Calculated properties

At the HSE06+BSE level, Cl6 In1 Y1 [C2/c] shows a binding energy of the lowest Q = 0 exciton of 1.172 eV, an E_opt (first bright exciton) of 4.235 eV, a strong optical absorption onset E_onset at 10 μm⁻¹ of 4.175 eV, a power reflection coefficient at 589 nm of 10.01 % and an index of refraction n for 589 nm light of 1.926.
At the MACE-MPA-0 (machine-learned potential) level, Ta1 W8 [I4/mmm] shows a volume per atom of 16.2 Å3/atom.
At the DFT-LDA level, hexachlorobenzene (C₆Cl₆) (+1% biaxial strain in the (100) plane, other dimensions held) shows a calculated minimum direct energy gap of 3.590 eV.
At the r²SCAN level, Ni3 Pd2 Rh1 [P4/mmm] shows a volume per atom of 12.8 Å3/atom.
At the HSE06+D3(BJ) level, Mo2S3Se [R3m] shows a calculated minimum direct energy gap of 1.289 eV.
At the HSE level, Ag2 Li1 Se4 Ta1 [I-4] (-4.5% uniaxial strain along [100]) shows a calculated VBM–CBM gap of 1.98 eV.
At the HSE level, Ac1 Ba2 I2 La1 O4 [Pm] (Amm2 order with 53% unlike pairs) shows a volume per atom of 26.8 Å3/atom.
At the PET-OMat-S (machine-learned potential) level, Co7 Cu2 Ru3 [P3m1] shows a Hill shear modulus of 94.53 GPa, a Young's modulus (Voigt–Reuss–Hill average) of 242.3 GPa, an elastic stiffness coefficient c11 of 335.9 GPa, an elastic stiffness coefficient c12 of 133.4 GPa, an elastic stiffness coefficient c13 of 101.6 GPa and an elastic stiffness coefficient c33 of 321.2 GPa.
According to SevenNet-0+D3(BJ) (machine-learned potential), ZnSnN2 [P21/c] has a volume per atom of 14.3 Å3/atom.
According to PBEsol+D3, Ga2 S1 Te1 [R3m] (-3% uniaxial strain along [1-100]) has a calculated VBM–CBM gap of 0.39 eV.
According to r²SCAN, Ag1 Bi2 Cu1 O4 [P-6m2] has an elastic stiffness coefficient c13 of 92.15 GPa, an elastic stiffness coefficient c33 of 204.4 GPa, an elastic stiffness coefficient c44 of 7.39 GPa and a Poisson's ratio (Voigt–Reuss–Hill average) of 0.414.
According to r²SCAN, Co3 Mn2 Zn1 [P-3m1] has a unit-cell edge length a of 4.061 Å, a c lattice constant of 9.950 Å, a mass per unit volume of 8.228 g cm⁻³ and a nearest-neighbor distance averaged over all atoms of 2.472 Å.
At the SCAN level, Br6 Ni2 Zn1 [P-31m] (remark: doubtful: it includes the strain energy of another functional's geometry) shows a ΔE_f of -0.94 eV per atom.
According to MACE-MPA-0 (machine-learned potential), Fe3 Ir2 Ni5 [P3m1] has a Hill shear modulus of 75.08 GPa, a Young's modulus (Voigt–Reuss–Hill average) of 200.2 GPa, an elastic stiffness coefficient c11 of 326.6 GPa, an elastic stiffness coefficient c12 of 180.1 GPa, an elastic stiffness coefficient c13 of 114.8 GPa and an elastic stiffness coefficient c33 of 332.2 GPa.
According to PBEsol+SOC, Al6 Eu2 Mg1 Zn1 [C222] has a N(E) within ~0.2 eV of E_F of 0.899 states/eV per atom, a largest local spin magnetic moment μ_spin of 6.484 μ_B and a maximum magnitude of the site-projected orbital moment of 0.354 μ_B.
According to HSE, O4 Pb3 [P4₂/mbc] has a calculated VBM–CBM gap of 2.08 eV. Experiment gives O4 Pb3 (P42/mbc) a band gap of 2.14 eV (red lead).
At the optB88-vdW level, Ag2Zn2AlGaSe6 [P1] (remark: doubtful: it includes the strain energy of another functional's geometry) shows a ΔE_f of -0.57 eV per atom.
At the HSE06+D3 level, ZrP2O6H2 [P-3m1] (+0.8% biaxial strain in the (0001) plane) shows a unit-cell edge length a of 5.487 Å, a c lattice constant of 5.451 Å, a mass per unit volume of 2.935 g cm⁻³, a nearest-neighbor distance averaged over all atoms of 1.522 Å, a shortest P–neighbor distance in the first coordination shell of 1.391 Å and a distance from P to its farthest first-shell neighbor of 1.517 Å. Measurements on unstrained ZrP2O6H2 (P-3m1) find a = 5.418, c = 5.579 Å (diffraction).
According to GGA-PBEsol, Ce1 Cu2 La1 Si2 [P-6m2] has a spin polarization near the Fermi level of 31.30 % and a largest local spin magnetic moment μ_spin of 0.390 μ_B.
According to TASK, Cr3 Ge1 [Fm-3m] (+1% biaxial strain in the (111) plane, other dimensions held) has a magnetization M of 0.74 μ_B/atom.
At the GGA-PBEsol level, Ag3PS4 [Pmn21] (+2.25% shear strain between [001] and [010]) shows a calculated minimum direct energy gap of 1.025 eV. When unstrained Ag3PS4 (Pmn21) is measured, the band gap is 2.43 eV (powder, diffuse reflectance).
According to r²SCAN-L, Co2 Ir1 Mn3 Si6 [C2/m] has a N(E) within ~0.4 eV of E_F of 0.373 states/eV per atom.
According to optPBE-vdW, Cu1 Ni6 Rh1 [P4/mmm] has a magnetization M of 0.50 μ_B/atom.
At the HSE level, O5 Pr2 S2 Zr2 [I4/mmm] shows a largest local spin magnetic moment μ_spin of 1.902 μ_B.
According to r²SCAN0, SrCaLa2Ag2Te6 [Pm] has a calculated minimum direct energy gap of 2.466 eV.
According to HSE06+D3, O2 Se1 [Pmc2₁] (+0.75% biaxial strain in the (100) plane) has a unit-cell edge length a of 5.068 Å, a cell parameter along the b axis of 4.536 Å, a c lattice constant of 7.861 Å, a mass per unit volume of 4.079 g cm⁻³, a nearest-neighbor distance averaged over all atoms of 1.675 Å and a distance from O to its farthest first-shell neighbor of 1.791 Å. When unstrained O2 Se1 (selenolite, tetragonal, P42/mbc) is measured, the density is 4.161 g/cm³ (299 K, X-ray diffraction).
At the DFT-LDA level, In3 Mn1 S8 Zn2 [R-3m] (remark: doubtful) shows a ΔE_f of -0.68 eV per atom.
At the GGA-PBEsol level, Ru8 W1 [I4/mmm] (remark: without LO-TO splitting) shows a maximum zone-center phonon frequency (no LO-TO splitting) of 232 cm-1.
At the MACE-MPA-0 (machine-learned potential) level, As2 Ga1 In4 Sb3 [I-4m2] (+1% uniaxial strain along [100]) shows a strain energy of 0.552 meV per atom and an applied uniaxial stress (σ > 0 for tension) of 0.549 GPa.
According to PBEsol+DMFT, As1 Pd2 Te1 [P-6m2] has a calculated VBM–CBM gap of 0.00 eV.
According to TM, Co1 Ga1 Ni2 [P4/mmm] has a N(E) within ~0.2 eV of E_F of 0.754 states/eV per atom, a mean Fermi velocity ⟨v_F⟩ of 2.318 10⁵ m/s, a spin polarization near the Fermi level of -71.41 % and a largest local spin magnetic moment μ_spin of 1.568 μ_B.
According to DFT-LDA, Rh3 W1 [Pm-3m] has a volume per atom of 13.7 Å3/atom. In experiments on Rh3 W1 (P63/mmc), the volume is 14.00 Å³/atom (diffraction).